First-principles data

Zr3Ni2PtAl3 (space group P-62m, #189) was studied in r²SCAN, where its 4d-projected electron count per Zr site in the occupied bands equals 3.1, its mean energy of the filled zirconium 4d states measured from the Fermi level equals -2.08 eV, its 3d-projected electron count per Ni site in the occupied bands equals 8.8, its mean energy of the filled nickel 3d states measured from the Fermi level equals -2.14 eV, its 5d-projected electron count per Pt site in the occupied bands equals 8.9 and its mean energy of the filled platinum 5d states measured from the Fermi level equals -4.45 eV.
Within r2SCAN+rVV10, C2H6BaN4O5 (space group P21/c, #14) is found to have a cell volume per atom of 10.3 Å³ per atom. In the lab, it shows a volume of 10.72 Å³/atom (200 K, diffraction).
Sr6CdSn(BO3)6 (space group R-3, #148) was studied in r²SCAN, where its formation energy relative to the convex hull equals 0.0 meV per atom, its cohesive energy Ec equals 6.06 eV atom⁻¹, its mass density equals 4.62 g cm⁻³ and its formation enthalpy with spin-orbit coupling equals -2.823 eV atom⁻¹.
Within r²SCAN, MgZrNi2Sb2 (space group I-42d, #122) is found to have a bulk-to-shear modulus ratio of 1.58, a P-wave velocity VP of 5.42 km s⁻¹, a transverse sound velocity of 3.17 km s⁻¹, a Debye-averaged speed of sound of 3.52 km s⁻¹, a characteristic Debye temperature Θ of 395 K and a minimum lattice contribution to the thermal conductivity of 0.93 W/m·K.
ZrTi4Ga2 (space group Cmmm, #65) was studied in r²SCAN, where its largest spin magnetic moment in an atom-centered sphere equals 0.65 μB.
ordered Hg0.8Cd0.2S (space group P3m1, #156) was studied in r2SCAN+rVV10, where its mean Bader basin volume V_Bader of Hg equals 25.1 Å^3, its mean Bader basin volume V_Bader of Cd equals 20.6 Å^3 and its mean Bader basin volume V_Bader of S equals 26.8 Å^3.
LiGa(SeO4)2 (space group C2/m, #12) was studied in r²SCAN, where its formation energy relative to the convex hull equals 2 meV per atom, its cohesive energy Ec equals 3.87 eV atom⁻¹ and its mass density equals 4.23 g cm⁻³.
Within r2SCAN+rVV10, InSb2Te4 (space group Cmcm, #63) is found to have an In 5s projected DOS at the Fermi level (states/eV per In atom) of 0.47, an In 5p projected DOS at the Fermi level (states/eV per In atom) of 0.12, a Sb 5s projected DOS at the Fermi level (states/eV per Sb atom) of 0.064, a Sb 5p projected DOS at the Fermi level (states/eV per Sb atom) of 0.20, a Te 5s projected DOS at the Fermi level (states/eV per Te atom) of 0.020 and a Te 5p projected DOS at the Fermi level (states/eV per Te atom) of 0.35.
Within r2SCAN + SOC, BeSe2O5 (space group P-1, #2) is found to have a spin-splitting energy ΔE (VB) of 0.00 meV, a valence-band spin-splitting coefficient α of 0.00 eV Å, a SOC-induced conduction-band spin splitting of 0.00 meV and a spin-splitting parameter α of the conduction band of 0.00 eV Å.
Within r2SCAN+rVV10, Fr2Se2 (space group Immm, #71) is found to have a b-axis hole effective mass of 1.0 m0, a hole effective mass along the c axis of 1.3 m0 and a m*h,a of 1.9 m0.
Within r²SCAN, MnAl2 (space group Cmcm, #63) is found to have a resistivity–mean free path product along the worst axis of 38.0 ×10⁻¹⁶ Ω m².
CoTaTe5 (space group Cmcm, #63) was studied in r2SCAN+rVV10, where its color coordinate L* equals 71, its CIELAB a* equals 2, its yellowness (b*) equals 2 and its C* equals 3.
InBr3 (indium(III) bromide) (space group C2/m, #12) was studied in r2SCAN+rVV10, where its bulk-to-shear modulus ratio equals 1.76, its P-wave velocity VP equals 2.43 km s⁻¹, its transverse sound velocity equals 1.38 km s⁻¹, its Debye-averaged speed of sound equals 1.53 km s⁻¹, its characteristic Debye temperature Θ equals 146 K and its minimum lattice contribution to the thermal conductivity equals 0.29 W/m·K.
Within r²SCAN, Hg3S2F2 (space group I213, #199) is found to have an electron effective mass m* of 0.35 m0.
Within r²SCAN, VGaAl2 (space group I-4m2, #119) is found to have a cell volume per atom of 14.3 Å³ per atom.
SbOF (antimony(III) oxyfluoride) (space group P21/c, #14) was studied in r2SCAN+rVV10, where its formation energy per atom equals -1.92 eV atom⁻¹.
Within r²SCAN, ZrP (space group Fm-3m) is found to have a density of states at the Fermi level of 0.45 per eV per atom.
Cu2SnS3 (space group Imm2) was studied in r²SCAN, where its interband contribution to ε2 at 0.5 eV equals 5.3, its interband contribution to ε2 at 0.75 eV equals 5.9, its interband contribution to ε2 at 1 eV equals 6.6, its interband contribution to ε2 at 1.25 eV equals 6.4, its interband contribution to ε2 at 1.5 eV equals 7.6 and its interband contribution to ε2 at 2 eV equals 4.8.
Within r²SCAN, Ag2CdSiO4 (space group I-4, #82) is found to have a rigidity modulus of 17.3 GPa, a tensile modulus of 49.2 GPa, a Poisson's ratio σ of 0.42, a mass density of 6.56 g cm⁻³, a bulk modulus of 98.7 GPa and an elastic anisotropy index Aᵁ of 1.8.
Within r²SCAN, YNi4Sb2 (space group P42/mnm) is found to have an interband contribution to ε2 at 3 eV of 9.8 and an interband contribution to ε2 at 5 eV of 8.1.
Nb6V2W (space group P-1, #2) was studied in r²SCAN, where its average Nb Bader charge equals 0.06 e, its average V Bader charge equals 0.19 e and its average W Bader charge equals -0.77 e.
TaNb5Ru6 (space group Immm, #71) was studied in r²SCAN, where its R(450 nm) equals 60 %, its R(550 nm) equals 59 %, its R(633 nm) equals 59 % and its R(650 nm) equals 59 %.
Within r2SCAN+rVV10 shifted to the HSE06 gap, Rb2KCd2Cl7 (space group I4/mmm, #139) is found to have a direct absorption edge (α = 1 μm⁻¹) of 4.58 eV, a computed energy difference ΔE (absorption onset minus band gap) of 0.66 eV, a direct absorption edge (α = 10 μm⁻¹) of 6.06 eV, a direct optical absorption coefficient α at λ = 589 nm of 0.00 per μm and an ideal solar cell efficiency η (thickness L = 0.5 μm, direct absorption) of 0.0 %.
NiNb3(PO4)6 (space group P1, #1) was studied in r2SCAN+U, where its formation energy per atom equals -2.54 eV atom⁻¹.
FrNbS4 (space group C2/c) was studied in r2SCAN+rVV10, where its average Fr Bader charge equals 0.86 e, its average Nb Bader charge equals 1.99 e and its average S Bader charge equals -0.71 e.
Ba2Zr2O5 (space group P4/mmm) was studied in r²SCAN, where its elastic modulus c11 equals 311 GPa, its elastic modulus c12 equals 92.2 GPa, its elastic modulus c13 equals 54.9 GPa, its elastic modulus c33 equals 133 GPa, its elastic modulus c44 equals 69.5 GPa and its elastic modulus c66 equals 88.1 GPa.
Within r²SCAN, TaNb4Au (space group P2/m, #10) is found to have a formation energy per atom of -0.03 eV atom⁻¹.
Within r2SCAN+U, CrV5O12 (space group C2, #5) is found to have a saturation magnetization of 0.35 T.
Within r²SCAN, CaZrNi2As2 (space group P63/mmc, #194) is found to have a rigidity modulus of 53.6 GPa, a tensile modulus of 138 GPa, a Poisson's ratio σ of 0.29, a mass density of 6.29 g cm⁻³, a bulk modulus of 104 GPa and an elastic anisotropy index Aᵁ of 0.28.
Within r²SCAN, YSc5Zn6 (space group Immm, #71) is found to have a R(450 nm) of 46 %, a R(550 nm) of 48 %, a R(633 nm) of 51 % and a R(650 nm) of 51 %.
Within r²SCAN, YGa4 (space group Imma) is found to have a cell volume per atom of 18.7 Å³ per atom.
Within r²SCAN, Pd8Al2Sn (space group C2/m, #12) is found to have a rigidity modulus of 43.1 GPa, a tensile modulus of 119 GPa, a Poisson's ratio σ of 0.38, a mass density of 10.2 g cm⁻³, a bulk modulus of 159 GPa and an elastic anisotropy index Aᵁ of 0.99.